At the DFT (PBE) level, MnCoPb (P63/mmc) shows a ΔHf of 0.41 eV per atom.
At the PBE+D3(BJ) level, the (11-20) face of ordered Hg0.25Zn0.75S (No. 156) (9.6 Å thin film) shows a VBM depth below vacuum of 5.79 eV.
At the rev-vdW-DF2 level, the neutral O interstitial in MoVTe4 (No. 187) (relative to the pure elements, supercell of 24 atoms) shows an energy of formation of -1.72 eV.
At the DFT (PBE) level, a neutral Sn-on-Au antisite in half-Heusler YAuSn (F-43m) (24-atom cell) shows a theoretical ε(lowest unoccupied) − ε(highest occupied) of 0.000 eV.
According to DFT (PBE), AuCu3Sn4 (No. 164) has a density of states within about 0.4 eV of the Fermi energy of 0.329 states/eV per atom.
At the DFT (PBEsol) level, a neutral Sc-site vacancy (6-fold site) in Sc3C2F (No. 164) (24-atom supercell) (remark: doubtful: the moment doesn't fit the electron count, so bands are partly filled on this k-mesh) shows a total magnetic moment per cell of 2.64 μ_B and a maximum local spin moment of 0.264 μ_B.
At the DFT (PBEsol) level, Co2Os (No. 15) shows a density of states within about 0.4 eV of the Fermi energy of 1.226 states/eV per atom, a direction-averaged Drude plasma frequency of 3.617 eV and a (ρλ)_avg over directions of 9.664 10⁻¹⁶ Ω m².
At the DFT (PBE) level, the (11-20) face of ordered AlP0.5Sb0.5 (No. 160) (6.2 Å thin film) (remark: doubtful) shows a WF of 4.89 eV.
At the DFT (r2SCAN) level, a neutral Fe-site vacancy in NiFeSb (No. 160) (24-atom supercell) (remark: doubtful: the result may have an error that comes from the set-up or the analysis) shows an average outward relaxation of the first-neighbor shell around the defect of -0.002 Å.
At the DFT (PBEsol) level, the (110) face of CdIn (No. 129) (6.7 Å thin film) (remark: doubtful: the k-mesh, or the interpolation on it, may be too coarse) shows a density of states within about 0.2 eV of the Fermi energy of 0.394 states/eV per atom.
According to revPBE+D3(BJ), the (11-20) face of ordered Mg0.25Cd0.5Zn0.25S (No. 156) (4.0 Å thin film) has a VBM depth below vacuum of 6.32 eV.
At the DFT (PBEsol) level, a neutral In-on-Al antisite (site 4 of 5) in InAl5As6 (No. 156) (relative to the pure elements, supercell of 48 atoms) shows an energy of formation of 0.54 eV.
In the lab, bulk CdZnSe2 (alloy, F-43m) shows a band gap of 2.1 eV (experimental value quoted from Adachi's 2009 compilation). According to HSE06@PBE, the (11-20) surface of CdZnSe2 (P3m1) (4.1 Å film) has a theoretical minimum direct band gap of 3.304 eV.
At the HSE06@PBE level, the (010) face of ordered BeCd0.5Zn0.5Te1.5Se0.5 (No. 8) (4.1 Å thin film) shows a theoretical minimum direct band gap of 3.448 eV.
According to DFT (PBE), the (100) surface of Li2Mg (Cmcm) (4.9 Å film) has an average nearest-neighbor distance of 3.007 Å, a film thickness (nucleus to nucleus) of 3.459 Å and a shortest nearest-neighbor distance of 3.007 Å.
At the DFT-LDA level, the (11-20) face of PtPdNi2Si2 (No. 156) (7.7 Å thin film) shows a density of states within about 0.2 eV of the Fermi energy of 0.513 states/eV per atom.
At the DFT (PBE) level, the (11-20) face of SnCdTe2 (No. 166) (6.7 Å thin film) shows a WF of 4.57 eV.
At the HSE06@PBE level, a (110) film of HgTe (mercury(II) telluride) (t ≈ 12 Å, outermost Te atoms replaced with Se) shows a theoretical minimum direct band gap of 0.718 eV.
According to DFT (PBEsol), the (100) face of ThGaSi (No. 119) (8.3 Å thin film) has a WF of 3.89 eV.
As measured, TiO2 (P42/mnm) has an ionisation energy of 7.36 eV (single crystal, (001) face, photoelectron spectroscopy). According to DFT-LDA, the (001) face of alpha-PbO2-type titanium(IV) oxide (12.2 Å thin film) has a VBM depth below vacuum of 7.14 eV.
According to r2SCAN+rVV10, a neutral W-site vacancy in ordered W0.5Mo0.5Se1.5Te0.5 (No. 156) (relative to the pure elements, supercell of 24 atoms) (remark: doubtful: it includes the strain energy of another functional's geometry) has an energy of formation of 3.27 eV.
At the DFT (PBE) level, the (100) face of In2AlAs3 (No. 119) (4.2 Å thin film) shows an electron affinity of 3.56 eV.
According to PBE+D4, the (111) face of fluorite-type strontium dichloride (8.0 Å thin film) has a VBM depth below vacuum of 7.24 eV.
According to DFT (r2SCAN), the (010) face of CoNiAl2 (No. 26) (9.8 Å thin film) has a WF of 4.29 eV.